Computed values

| Crystal | Space group | Theory | Remark | Energy of formation [eV per atom] | measured |
|---|---|---|---|---|---|
| ZrGeO4 | I41/a | PBEsol | - | -2.64 | - |
| β-FeB | Pnma | vdW-DF-cx | - | -0.42 | formation enthalpy = -71.2 kJ/mol, or -0.369 eV/atom (powder, 298 K) |
| Ba₂B₆O₉(OH)₄ | P2₁ | RPBE | - | -2.12 | - |
| YB4 | P4/mbm | MACE-MPA-0 (a learned potential that was trained on PBE), at its own relaxed structure and not DFT's | - | -0.60 | formation enthalpy = -261.7 kJ/mol, or -0.5425 eV/atom (UB4 type, 298 K, reaction calorimetry with Pt) |
| hexagonal WC | P-6m2 | LAK | - | -0.07 | formation enthalpy = -9.67 kcal/mol (α, 298.15 K) |
| yellow InCl | - | RPBE | it relaxed far from the starting structure | -0.88 | formation enthalpy = -186.2 kJ/mol (cubic, 298 K) |
| nickelphosphide (Ni₃P) | - | AM05 | - | -0.54 | formation enthalpy = -52.57 kcal/mol (298 K) |
| K₃SbS₄ | Cmc2₁ | vdW-DF2 | - | -1.04 | - |